Computed values

[DFT-r2SCAN] Cs2TcF6 (space group P-3m1): volume per atom = 18.7 Å^3/atom [lab value: volume = 18.66 Å³/atom (200 K, diffraction)]
[DFT-HSE06] Ca3N2 (space group P-3m1): calculated band-gap energy = 2.74 eV [lab value: Ca3N2 (α, anti-bixbyite, Ia-3): band gap = 1.55 eV]
[DFT-PBEsol] Cs2Sb (space group Pnma), neutral Cs monovacancy (11-fold site), supercell of 48 atoms, under cesium-rich conditions: defect formation enthalpy ΔHf = 0.95 eV
[DFT (LDA)] NiSi2, (311) film, about 15 Å thick, with Ge for the outermost Si: E_vac − EF = 4.72 eV